First-principles data

B1 HLi, -1.2% biaxial strain in the (111) plane
functional: PBE+D2
calculated bandgap energy: 2.82 eV

purple plague (Al2Au), at 1.5 GPa
functional: rSCAN
atomic volume: 17.9 A^3/atom
observed: Al2Au (Fm-3m) at ambient pressure: volume 18.00 Å³/atom (diffraction)

Se3W (P-42_1m, #113), -1.6% biaxial strain in the (001) plane
functional: GFN1-xTB (tight binding)
remark: doubtful: it relaxed to a cell whose proportions differ from the given one's by over 8%
atomic volume: 32.5 A^3/atom

C2SnTa (P6_3mc, #186), at 5 GPa
functional: PBE
density of electronic states g(E) within roughly 0.2 eV on either side of the Fermi level: 0.279 states/eV per atom

V2CO (R-3m), -4.5% biaxial strain in the (0001) plane, other dimensions held
functional: LAK
calculated bandgap energy: 0.00 eV

Pb2S6SnTi (Pmm2, #25)
functional: LDA
atomic volume: 24.1 A^3/atom

SbNb2VO10 (Pm)
functional: PBE
formation energy per atom: -2.17 eV/atom

tetragonal O3PbTi (P4mm, #99)
functional: PBEsol
hole eff. mass (directional harmonic avg.): 0.470 mₑ

Bi2Sb4Se6Te3, sheet
functional: HSE06@PBE
IP: 5.84 eV

AlCu (P-6m2, #187), +1% uniaxial strain along [1-100]
functional: EAM (force field)
atomic volume: 12.9 A^3/atom
observed: unstrained AlCu (C2/m): volume 14.03 Å³/atom (diffraction)

CdN2Si (P-6m2, #187), on the lattice of ZnSiN2
functional: r2SCAN+rVV10
calculated bandgap energy: 0.00 eV

ordered Sn0.5Ge0.5O2 (Pmn2_1, #31), +2.25% shear strain between [001] and [100]
functional: HSE06@PBE
calculated minimum vertical band gap: 2.364 eV

AuIrLa2Si2 (Imm2, #44), +1.5% uniaxial strain along [100]
functional: PBEsol
unit cell dimension a: 4.290 angstrom
cell length b: 4.244 angstrom
lattice parameter c: 14.52 angstrom
ρ: 9.084 g/cm3
mean nearest-neighbor separation: 2.648 angstrom
min. Au–1NN distance: 2.483 angstrom

Al6Cu2Mn3Ni (P2/m, #10), at 3 GPa
functional: PBE
maximum first-shell Cu–neighbour separation r_max: 2.806 angstrom
volume change: -2.195 %

alpha-quartz GeO2 (P3221)
functional: rigid-ion Morse (force field)
atomic volume: 16.6 A^3/atom
observed: volume 13.53 Å³/atom (diffraction)

Cu2O (Pn-3m), +2.4% biaxial strain in the (111) plane, other dimensions held
functional: PET-OMAD-S (machine-learned potential)
remark: without LO-TO splitting
ω_max(Γ): 598 cm^-1
observed: unstrained Cu2O (cuprite, Pn-3m): highest zone-centre phonon 605 cm⁻¹ (single crystal, infrared reflectance with Kramers-Kronig transformation)

SbO2 (P42/mnm)
functional: HSEsol
calculated bandgap energy: 0.00 eV
observed: SbO2 (Pna21): band gap 3.26 eV (powder, UV-vis absorption at room temperature)

CdS (P6_3mc, #186), on the lattice of CdSe
functional: r²SCAN
elastic stiffness c33: 64.33 GPa
elastic stiffness c44: 17.12 GPa
VRH Poisson's ratio: 0.252
polycrystalline longitudinal sound velocity: 3.733 km s⁻¹
S-wave velocity of the polycrystalline material: 2.149 km s⁻¹
ΘD (elastic): 231.6 K
observed: unstrained CdS (P63mc): C44 14.89 GPa (quoted from Bolef et al.), transverse speed of sound 1.8 km/s (300 K), Debye temperature 210 K (300 K); unstrained CdS (hexagonal, P63mc): C33 93.61 GPa (single crystal, 298 K), Poisson's ratio 0.38 (293 K, polycrystal average from single-crystal data); unstrained CdS (hexagonal, point group 6mm, P63mc): longitudinal speed of sound 4500 m/s (single crystal, extensional mode)

ScB5P6 (Amm2)
functional: GFN1-xTB (tight binding)
atomic volume: 15.4 A^3/atom

NbS4W (P-6m2, #187), +3% biaxial strain in the (0001) plane
functional: SCAN
density of electronic states g(E) within roughly 0.2 eV on either side of the Fermi level: 0.447 states/eV per atom

Mg2O3Zn (I4/mmm, #139), +1.6% biaxial strain in the (001) plane
functional: optB88-vdW
atomic volume: 10.0 A^3/atom

Co3Ni4Pd8Pt (R3m, #160), at 8 GPa
functional: PBEsol
density of electronic states g(E) within roughly 0.4 eV on either side of the Fermi level: 1.297 states/eV per atom
spin polarisation near the Fermi level: -52.50 %
highest spin magnetic moment among all atomic sites: 1.968 μ_B

SbFeO3 (P4mm)
functional: r²SCAN
highest spin magnetic moment among all atomic sites: 3.942 μ_B

ordered ZnSe0.5Te0.5 (R3m, #160)
functional: PBE
calculated bandgap energy: 0.52 eV
observed: ZnSe0.5Te0.5 (alloy, F-43m): band gap 2.3 eV